trigonal ZrHf₂S₃Se₃ (No. 156), Cl_S defect (site 3 of 3), 1 in 12 by rev-vdW-DF2 (remark: doubtful) => net spin moment of the cell 0.253 μB, largest spin moment on one atom 0.041 μB
triclinic Ge₂SnSiO₈ (No. 2) by rigid-ion Morse (force field) => bulk modulus 270 GPa
tetragonal Fe₄MnB₂Si (No. 140) by LDA => net magnetic moment 0.8 μB/atom; vs experimental value: Fe4MnB2Si (alloy, tetragonal Cr5B3 type, I4/mcm): saturation moment per atom = 1.065 μB (5 K, SQUID magnetometry)
cubic CdSe (No. 216), (110) facet, 10.8 Å film by LDA (remark: doubtful: it includes the strain energy of another functional's geometry) => surface energy 0.4 J/m2
tetragonal HfZrO₄ (No. 115), neutral Hfᵢ defect, 24-atom cell, from the pure elements by GGA-PBE (remark: doubtful: it includes the strain energy of another functional's geometry) => formation energy 4.5 eV
monoclinic PtIrSi₂ (No. 11), (010) facet, 5.4 Å film by GGA-PBE => work function 4.8 eV
tetragonal NiCoFe (No. 107), (100) facet, 3.7 Å film by GGA-PBEsol => mean distance to the nearest neighbour 2.320 Å, distance between the film's outermost nuclei 2.357 Å, shortest distance between two atoms 2.198 Å
rhombohedral NbTiC₂ (No. 166), (101̄0) facet, 5.4 Å film by r²SCAN => density of states within about 0.2 eV of the Fermi level 0.598 states/eV per atom
orthorhombic Ti₂ZrHfO₈ (No. 21) by LDA => volume 12 Å³/atom
orthorhombic LiBC₅ (No. 38), (010) facet, 7.6 Å film by GGA-PBEsol => ionization energy 5.3 eV
3R-TaS₂, 2D form, 1 layer by r²SCAN => work function 6.0 eV; vs experimental value: TaS2 (P63/mmc): work function = 5.6 eV
B2 MoW (Pm-3m) by RPBE (remark: doubtful: it includes the strain energy of another functional's geometry) => energy of mixing from Mo and W in the Im-3m structure 5.899 meV/atom